{"formula": "Mg2CdCaS4", "sg": "Cm, No. 8", "xc": "DFT (PBEsol)", "conduction-band effective mass [m_e]": 0.25}
{"formula": "tetragonal bismuth oxybromide", "case": "+2.4% biaxial strain in (001), no Poisson relaxation", "xc": "PBE+D3(BJ)", "remark": "without LO-TO splitting", "highest Γ-point phonon frequency [cm^-1]": 433}
{"formula": "YSc2In2N5", "sg": "R3m", "xc": "DFT-LDA", "ΔHf [eV per atom]": -1.33}
{"formula": "SbVBr8", "sg": "P2, No. 3", "xc": "PBE+D3(BJ)", "shortest bond length from V to its first coordination sphere [Å]": 2.321, "longest V–neighbour distance in the first coordination sphere [Å]": 2.611}
{"formula": "Ga2PAs", "sg": "P3m1", "xc": "PBEsol0", "computed smallest valence-to-conduction band gap at the same k-point [eV]": 2.509, "experiment": "GaP0.5As0.5 (alloy, F-43m): smallest direct gap 2.04 eV (polycrystal, 1e+17 carriers per cm³, 300 K, electroreflectance)"}
{"formula": "Zr2Ta5C7", "sg": "C2/m", "case": "-0.8% uniaxial strain along [001]", "xc": "DFT (PBEsol)", "lattice parameter a [Å]": 10.57, "b-axis length [Å]": 3.186, "unit-cell parameter c [Å]": 9.460, "calculated density [g/cc]": 12.27, "nearest-neighbor distance averaged over all atoms [Å]": 2.219, "shortest bond length from Zr to its first coordination sphere [Å]": 2.251}
{"formula": "PtAu", "sg": "P4/mmm, No. 123", "case": "biaxial ε∥ = +0.5%, (110) plane", "xc": "r2SCAN+rVV10", "DOS within ~0.2 eV of EF [states/eV per atom]": 0.718, "average electron speed at the Fermi level [10⁵ m/s]": 5.398, "ΔE vs. the undeformed cell [meV per atom]": 0.343, "direction-averaged in-plane stress σip (positive for tension) [GPa]": 0.591}
{"formula": "RuFe", "sg": "Pm-3m, No. 221", "xc": "PET-OMat-S (machine-learned potential)", "bulk elastic modulus [GPa]": 183}
{"formula": "IrCo2NiAl4", "sg": "Pmmm", "case": "-0.75% biaxial strain in the (001) plane", "xc": "r2SCAN meta-GGA", "total magnetic moment per atom [μB/atom]": 0.16}
{"formula": "LaSc2BiO6", "sg": "R3, No. 146", "xc": "HSE06 hybrid DFT", "computed smallest valence-to-conduction band gap at the same k-point [eV]": 4.206}
{"formula": "ordered Mg0.75Cd0.25S", "sg": "P-43m, No. 215", "case": "biaxial ε∥ = -4.5%, (111) plane", "xc": "DFT (PBEsol)", "conduction-band effective mass [m_e]": 0.23}
{"formula": "ordered Cd0.5Zn0.5S", "sg": "P3m1, No. 156", "case": "biaxial ε∥ = +1.5%, (11-20) plane", "xc": "HSE06@PBE", "computed smallest valence-to-conduction band gap at the same k-point [eV]": 2.235}
{"formula": "InGaSeTe", "sg": "Cm", "case": "-0.75% biaxial strain in the (100) plane", "xc": "PBE+D3(BJ)", "lattice parameter a [Å]": 16.87, "b-axis length [Å]": 4.026, "unit-cell parameter c [Å]": 6.910, "calculated density [g/cc]": 5.567, "nearest-neighbor distance averaged over all atoms [Å]": 2.613, "shortest bond length from Se to its first coordination sphere [Å]": 2.512}
{"formula": "Pt4Pd", "sg": "C2/m, No. 12", "case": "biaxial ε∥ = -0.5%, (001) plane", "xc": "DFT (PBEsol)", "longest Pt–neighbour distance in the first coordination sphere [Å]": 2.781, "strain along the (001) plane normal [%]": 0.668}
{"formula": "tetragonal hafnium oxide", "xc": "PW91", "volume [Å³ per atom]": 11.3, "experiment": "HfO2 (P21/c): volume 11.53 Å³/atom (diffraction)"}
{"formula": "CuInC2O6", "sg": "R-3, No. 148", "xc": "DFT (PBEsol)", "volume [Å³ per atom]": 10.3}
{"formula": "trititanium aluminide", "sg": "P63/mmc, No. 194", "xc": "r2SCAN meta-GGA", "lattice parameter a [Å]": 5.753, "unit-cell parameter c [Å]": 4.623, "calculated density [g/cc]": 4.276, "nearest-neighbor distance averaged over all atoms [Å]": 2.817, "shortest bond length from Ti to its first coordination sphere [Å]": 2.814, "longest Ti–neighbour distance in the first coordination sphere [Å]": 2.939, "experiment": "a = 5.782, c = 4.629 Å (α2, D0_19), density 4.2 g/cm³"}
{"formula": "SrY2Si2", "sg": "P4mm, No. 99", "case": "[001] axis strained uniaxially by +1%", "xc": "SevenNet-0 (machine-learned potential)", "remark": "doubtful: it relaxed to a cell whose proportions differ from the given one's by over 8%", "volume [Å³ per atom]": 36.3}
{"formula": "ordered Hf0.5Ti0.5O2", "sg": "I-4m2, No. 119", "xc": "r2SCAN+rVV10", "computed smallest valence-to-conduction band gap at the same k-point [eV]": 2.951}
{"formula": "ordered WSe1.25Te0.75", "sg": "P3m1, No. 156", "case": "biaxial ε∥ = -1.2%, (0001) plane", "xc": "PBE+D3(BJ)", "computed E_gap [eV]": 0.61}
{"formula": "AlB2-type calcium disilicide", "sg": "P6/mmm, No. 191", "xc": "DFT-LDA", "DOS within ~0.2 eV of EF [states/eV per atom]": 0.509, "average electron speed at the Fermi level [10⁵ m/s]": 6.792}
{"formula": "SnGeSe2", "case": "sheet, +4.8% biaxial strain in its plane", "xc": "HSE06 hybrid DFT", "remark": "doubtful", "valence band maximum below the vacuum level [eV]": 5.64}
{"formula": "L12 TaIr3", "sg": "Pm-3m, No. 221", "case": "biaxial ε∥ = +2.25%, (001) plane", "xc": "r2SCAN meta-GGA", "calculated density [g/cc]": 20.59, "nearest-neighbor distance averaged over all atoms [Å]": 2.767, "shortest bond length from Ir to its first coordination sphere [Å]": 2.767, "longest Ir–neighbour distance in the first coordination sphere [Å]": 2.823, "strain along the (001) plane normal [%]": -1.845, "experiment": "unstrained TaIr3 (Pm-3m): density 20.6 g/cm³ (approximate)"}
{"formula": "Sr4Bi2PN", "sg": "Amm2, No. 38", "xc": "r2SCAN+SOC", "remark": "doubtful: it includes the strain energy of another functional's geometry", "ΔHf [eV per atom]": -0.84}
{"formula": "HfZr2SnS8", "sg": "C2/m, No. 12", "xc": "PET-OMAD-S+D3(BJ) (machine-learned potential)", "volume [Å³ per atom]": 21.4}
{"formula": "Pb5Ge3O8", "sg": "Cm, No. 8", "xc": "rev-vdW-DF2", "volume [Å³ per atom]": 17.7}
{"formula": "Ba2BiTaO6", "sg": "R-3", "case": "+1.6% biaxial strain in the (0001) plane", "xc": "r2SCAN meta-GGA", "remark": "doubtful", "hole eff. mass (directional harmonic avg.) [m_e]": 0.428}
{"formula": "MgEu2Ga2", "sg": "P4/mbm, No. 127", "xc": "PBE+U", "total magnetic moment per atom [μB/atom]": 3.08}
{"formula": "ordered Na0.5Li0.5AlSe2", "sg": "P4/mmm, No. 123", "xc": "PET-OMAD-S (machine-learned potential)", "c44 [GPa]": 29.20}
{"formula": "Nb6GaPb", "sg": "Pm-3", "xc": "MACE-MPA-0 (machine-learned potential)", "remark": "without LO-TO splitting", "highest Γ-point phonon frequency [cm^-1]": 133}
{"formula": "PbSn", "sg": "P2/c", "xc": "DFT (PBE)", "ΔHf [eV per atom]": 0.09}
{"formula": "WTiO4", "sg": "P2/c, No. 13", "xc": "DFT (PBE)", "volume [Å³ per atom]": 10.9}